[SCAN] millerite (NiS): computed band gap = 0.00 eV; vs experiment: NiS (hexagonal NiAs-type, low-temperature phase, P63/mmc): band gap = 0.15 eV (single crystal, optical reflectivity)
[PBEsol] Ba2HfPbO6 (P4/mmm, tetragonal): volume = 14.9 Å³ per atom
[PBE+D3] LiAgClBr (P4/mmm, tetragonal), (100)-plane biaxial strain: -1.2%: lowest optical phonon at the zone centre (negative if imaginary) = -105.8 cm⁻¹
[PBE+U] Mn2Tc2O7 (I4_1/amd, tetragonal): magnetic moment = 0.00 μB per atom
[PBEsol] Cs2PdBr4 (P4/mmm, tetragonal) (remark: without LO-TO splitting): highest zone-center phonon = 252 cm⁻¹
[PBE] InScO3 (C2/m, monoclinic), (010)-plane biaxial strain: +3%: volume = 13.6 Å³ per atom
[PBE] Hf3Zr2N5 (R-3m), -1.5% biaxial strain in the (0001) plane: lattice constant a = 3.174 Å, lattice constant c = 40.10 Å, density = 11.22 g/cm³, mean distance to the nearest neighbour = 2.247 Å, shortest distance from Hf to its first shell of neighbours = 2.222 Å, longest distance from Hf to its first shell of neighbours = 2.271 Å
[PBEsol] Bi4Se3 (R-3m, rhombohedral): lattice constant a = 4.266 Å, lattice constant c = 39.46 Å, density = 8.593 g/cm³, mean distance to the nearest neighbour = 2.952 Å; vs experiment: a = 4.27, c = 39.9 Å (single crystal)